crystal	space group	functional	remark	result	measured
SrLaCuTe₂Se	No. 63	r²SCAN and r²SCAN+rVV10	-	electronic contribution to the dielectric constant 7.86; ionic dielectric constant 7.29; refr. index 2.80; refractive index anisotropy (Δn) 0.085; below-bandgap Fresnel reflectance 0.225; electronic polarizability 29.1 Å³ per formula unit	-
zinc-blende indium monophosphide	-	HSE06	-	electronic contribution to the dielectric constant 9.07; refr. index 3.01; refractive index anisotropy (Δn) 0.000; below-bandgap Fresnel reflectance 0.252; electronic polarizability 8.87 Å³ per formula unit	electronic permittivity 9.61, refractive index 3.1 (at 4000 nm)
Na₆ZnS₄	No. 186	r²SCAN	-	electronic contribution to the dielectric constant 3.61; ionic dielectric constant 4.36; refr. index 1.90; refractive index anisotropy (Δn) 0.015; below-bandgap Fresnel reflectance 0.096; electronic polarizability 26.1 Å³ per formula unit	-
BaPtV₂O₈	No. 12	r²SCAN	-	electronic contribution to the dielectric constant 4.54; ionic dielectric constant 6.08; refr. index 2.13; refractive index anisotropy (Δn) 0.239; below-bandgap Fresnel reflectance 0.131; electronic polarizability 23.5 Å³ per formula unit	-
copper(II) niobate	No. 12	r²SCAN and HSE06	-	electronic contribution to the dielectric constant 4.53; refr. index 2.13; refractive index anisotropy (Δn) 0.138; below-bandgap Fresnel reflectance 0.130; electronic polarizability 14.0 Å³ per formula unit; highest polar LO phonon frequency 911 cm-1	-
LiSr₂Fe₂N₃	No. 15	HSE06	-	electronic contribution to the dielectric constant 6.71; refr. index 2.59; refractive index anisotropy (Δn) 0.464; below-bandgap Fresnel reflectance 0.196; electronic polarizability 19.1 Å³ per formula unit	-
LaGeSbO₆	No. 149	r²SCAN	-	electronic contribution to the dielectric constant 3.69; ionic dielectric constant 10.8; refr. index 1.92; refractive index anisotropy (Δn) 0.057; below-bandgap Fresnel reflectance 0.099; electronic polarizability 13.5 Å³ per formula unit	-
ZnNiCoF₆	No. 163	HSE06	-	electronic contribution to the dielectric constant 2.43; refr. index 1.56; refractive index anisotropy (Δn) 0.037; below-bandgap Fresnel reflectance 0.048; electronic polarizability 7.77 Å³ per formula unit	-
Bi2(SeO4)(TeO3)2	C2/c	r²SCAN	-	electronic contribution to the dielectric constant 4.28; ionic dielectric constant 12.8; refr. index 2.07; refractive index anisotropy (Δn) 0.157; below-bandgap Fresnel reflectance 0.121; electronic polarizability 29.1 Å³ per formula unit	-
tungstia	No. 113	HSE06	-	electronic contribution to the dielectric constant 4.75; refr. index 2.18; refractive index anisotropy (Δn) 0.158; below-bandgap Fresnel reflectance 0.138; electronic polarizability 7.40 Å³ per formula unit	WO3 (P21/c): electronic permittivity 5 (300 K), refractive index 2.3, size of the birefringence 0.42 (single crystal, 298 K, maximum birefringence, modified Chaulnes method)
Ba2BiSbO6	C2/m	r²SCAN	-	electronic contribution to the dielectric constant 4.90; ionic dielectric constant 25.1; refr. index 2.21; refractive index anisotropy (Δn) 0.028; below-bandgap Fresnel reflectance 0.143; electronic polarizability 21.2 Å³ per formula unit	-
AgAsSe2	R-3m	r²SCAN	has imaginary modes	electronic contribution to the dielectric constant 28.2; refr. index 5.31; refractive index anisotropy (Δn) 1.348; below-bandgap Fresnel reflectance 0.466; electronic polarizability 18.4 Å³ per formula unit; highest polar LO phonon frequency 212 cm-1	-
Lu2O2(O2)	C2/m	HSE06	-	electronic contribution to the dielectric constant 3.70; refr. index 1.92; refractive index anisotropy (Δn) 0.145; below-bandgap Fresnel reflectance 0.100; electronic polarizability 8.22 Å³ per formula unit	-
La3YZr4O14	R-3m	r²SCAN	has imaginary modes	electronic contribution to the dielectric constant 4.44; refr. index 2.11; refractive index anisotropy (Δn) 0.002; below-bandgap Fresnel reflectance 0.127; electronic polarizability 39.4 Å³ per formula unit; highest polar LO phonon frequency 668 cm-1	-
MoTeO6	R-3	r²SCAN	-	electronic contribution to the dielectric constant 6.30; ionic dielectric constant 47.6; refr. index 2.51; refractive index anisotropy (Δn) 0.071; below-bandgap Fresnel reflectance 0.185; electronic polarizability 14.7 Å³ per formula unit	-
BaS2	C2/c	HSE06	-	electronic contribution to the dielectric constant 4.47; refr. index 2.11; refractive index anisotropy (Δn) 0.316; below-bandgap Fresnel reflectance 0.128; electronic polarizability 11.2 Å³ per formula unit	-